Simulation summary

Q: What does DFT-r2SCAN give for chalcopyrite AgGaS₂?
A: The shear modulus G is 20 GPa and the modulus of elasticity is 55 GPa.
As measured, it has a shear modulus of 19 GPa and a Young's modulus of 52 GPa.

Q: What does r²SCAN+rVV10 give for Cs2CdSnTe4 in Fddd?
A: The shear modulus G is 6 GPa and the modulus of elasticity is 15 GPa.

Q: What does r²SCAN+rVV10 give for TbOs₄B₄ in P4₂/n?
A: The shear modulus G is 66 GPa and the modulus of elasticity is 184 GPa.

Q: What does DFT-r2SCAN give for Ta₂VCo₂₀B₆ in Fm3̄m?
A: The shear modulus G is 117 GPa and the modulus of elasticity is 298 GPa.

Task: estimate the DFT-r2SCAN result for ordered Ta₀.₅Nb₀.₅Ni₃ in Pmm2.
Answer: shear modulus G 87 GPa and modulus of elasticity 233 GPa

Task: estimate the DFT-PBEsol result for pyrochlore Lu₂Ti₂O₇.
Answer: shear modulus G 106 GPa and modulus of elasticity 271 GPa

Task: estimate the DFT-r2SCAN result for Cs4Al2O4(O2) in P-1.
Answer: shear modulus G 12 GPa and modulus of elasticity 33 GPa

Task: estimate the DFT-r2SCAN result for Sc3ZnAl7Ge in Pmmm.
Answer: shear modulus G 70 GPa and modulus of elasticity 168 GPa

Q: What does DFT-r2SCAN give for Sc₂WC₃ in C2/m?
A: The shear modulus G is 165 GPa and the modulus of elasticity is 393 GPa.

Task: estimate the r²SCAN+D4 result for GeBr2Cl2 in F-43m.
Answer: shear modulus G 3 GPa and modulus of elasticity 7 GPa

Q: What does DFT-PBEsol give for hexagonal NbSi₂?
A: The shear modulus G is 149 GPa and the modulus of elasticity is 354 GPa.
In the lab, it shows a shear modulus of 153.2 GPa (single crystal, resonant ultrasound spectroscopy) and a Young's modulus of 362.8 GPa (single crystal, resonant ultrasound spectroscopy).

Q: What does r²SCAN+rVV10 give for Ra₇BaPd₂Te₂ in P3̄m1?
A: The shear modulus G is 6 GPa and the modulus of elasticity is 16 GPa.

Q: What does DFT-r2SCAN give for NaAg3Sc4S8 in C2?
A: The shear modulus G is 28 GPa and the modulus of elasticity is 74 GPa.

Q: What does r²SCAN+rVV10 give for As₂Se₃ in C2/m?
A: The shear modulus G is 20 GPa and the modulus of elasticity is 49 GPa.
In the lab, As2Se3 (amorphous) shows a shear modulus of 8 GPa. In the lab, As2Se3 (amorphous, glass) shows a Young's modulus of 18.3 GPa.

Q: What does DFT-r2SCAN give for VMo2C2 in R-3m?
A: The shear modulus G is 127 GPa and the modulus of elasticity is 332 GPa.

Q: What does DFT-r2SCAN give for ScHf₂Pt₃SnGeBi in Imm2?
A: The shear modulus G is 61 GPa and the modulus of elasticity is 160 GPa.